With SevenNet-l3i5+D3(BJ) (machine-learned potential), we obtain for SiI3 (space group C2/m) (cell parameters taken from SiBr3) a lowest Γ-point phonon frequency excluding acoustic modes (imaginary reported as negative) of 27.00 cm-1.
Calculations on α-BiB3O6 (space group C2) with LAK yield a calculated E_gap of 4.39 eV. In the lab, it shows a band gap of 4.55 eV (single crystal).